Calculated properties

r2SCAN run on monoclinic YVCu2Te4 (space group P2/m) finished: volume = 26.6 Å³ per atom
PBEsol run on tetragonal ordered LiGa0.5Al0.5Se2 (space group I-42m) finished: volume = 22.6 Å³ per atom
HSE06 run on orthorhombic Mg3HfZr2Ni6 (space group Immm) finished: volume = 14.9 Å³ per atom
MACE-MPA-0 (machine-learned potential) run on monoclinic ordered Pd4Sn0.5Ge0.5 (space group C2/m) finished: volume = 17.1 Å³ per atom
rVV10 run on orthorhombic BiAsS3 (space group Pmn2_1) finished: volume = 24.9 Å³ per atom
LDA run on monoclinic Ge2BiInTe5 (space group Cm) finished: volume = 29.0 Å³ per atom
PET-MAD-S 1.6 (machine-learned potential) run on hexagonal V4AuCuC2 (space group P-6m2) finished: volume = 11.7 Å³ per atom
LDA run on trigonal B2NP (space group P3m1), at 16 GPa finished: volume = 8.0 Å³ per atom
HSE06 run on trigonal AgLi2LaP2 (space group P-3m1), +1.5% uniaxial strain along [0001] finished: volume = 18.3 Å³ per atom
r2SCAN run on tetragonal CuPt (space group P4/nmm) finished: volume = 13.4 Å³ per atom
PBEsol run on ThCr2Si2-type SmIr2Si2 finished: volume = 16.6 Å³ per atom
r2SCAN+D3(BJ) run on β-beryllium oxide, +1.5% uniaxial strain along [100] finished: volume = 7.1 Å³ per atom [experimental value: unstrained BeO (P42/mnm): volume 6.97 Å³/atom (diffraction)]
LDA run on rhombohedral KBiSe2 (space group R3m), at 4.5 GPa finished: volume = 26.2 Å³ per atom [experimental value: KBiSe2 (R-3m) at ambient pressure: volume 30.22 Å³/atom (298 K, diffraction)]
r2SCAN run on Sn3PbS3Se (space group Cm) finished: volume = 26.4 Å³ per atom
PBEsol run on cubic NiAl2 (space group Fm-3m) finished: volume = 14.9 Å³ per atom
r2SCAN+D3(BJ) run on CaZnO2 (space group Pnma) finished: volume = 11.7 Å³ per atom
PET-OMat-S (machine-learned potential) run on tetragonal Ba2VS2Se2 (space group I4/mmm) finished: volume = 26.4 Å³ per atom
r2SCAN+rVV10 run on cubic RuPt3 (space group Pm-3m) finished: volume = 14.7 Å³ per atom
SevenNet-0 (machine-learned potential) run on Cd3N2 (space group R-3c) finished: volume = 16.3 Å³ per atom
PBEsol run on Sr2Cu3Al (space group Cm) finished: volume = 20.9 Å³ per atom
r2SCAN run on orthorhombic Ca2NiPtGa (space group Imm2), at 4.5 GPa finished: volume = 19.1 Å³ per atom
vdW-DF2 run on tetragonal CsLi2SeCl (space group I4mm) finished: volume = 27.0 Å³ per atom
N12 run on pyrite-type PtBi2 (space group Pa-3) finished: volume = 25.6 Å³ per atom [experimental value: volume 25.09 Å³/atom (diffraction)]
PBEsol run on cubic Ba2MgH6 (space group Fm-3m) finished: volume = 14.0 Å³ per atom
PBEsol run on orthorhombic Sn7C (space group Amm2) finished: volume = 29.4 Å³ per atom
LDA run on orthorhombic CdZn2Se3 (space group Imm2), at 2 GPa finished: volume = 22.8 Å³ per atom
LDA+U run on orthorhombic Rb3CuI2 (space group Immm), +0.5% biaxial strain in the (001) plane finished: volume = 43.1 Å³ per atom
EAM (force field) run on tetragonal AgCu2Pt (space group I-4m2) finished: volume = 13.6 Å³ per atom
SevenNet-0 (machine-learned potential) run on orthorhombic ordered Mo0.5W0.5 (space group Amm2) finished: volume = 16.1 Å³ per atom
MACE-MPA-0 (machine-learned potential) run on rhombohedral SrMg2Sb2O8 (space group R-3) finished: volume = 14.0 Å³ per atom
PBEsol run on monoclinic ZnIn2O2Se2 (space group C2) finished: volume = 21.1 Å³ per atom
HSE06 run on orthorhombic Ti3Au2NiGaAl2 (space group Amm2) finished: volume = 15.5 Å³ per atom